Simulation summary

Task: estimate the r2SCAN+D4 result for MgLa$_4$Ga (P4/mmm).
Answer: volume per atom 31.0 Å³ per atom

Task: estimate the rigid-ion Morse (force field) result for SiO2 (Pna21) (remark: doubtful).
Answer: volume per atom 15.1 Å³ per atom
As measured, SiO2 (P3221) has a volume of 12.56 Å³/atom (diffraction).

Task: estimate the DFT (r2SCAN) result for RbNaZn$_2$P$_2$ (P$\bar{3}$m1).
Answer: volume per atom 22.9 Å³ per atom

Task: estimate the DFT-LDA result for AgAlSe$_2$ (silver aluminium selenide) (P$\bar{4}$m2) (-1.2% biaxial strain parallel to (001)).
Answer: volume per atom 23.6 Å³ per atom
When unstrained AgAlSe2 (I-42d) is measured, the volume is 23.83 Å³/atom (diffraction).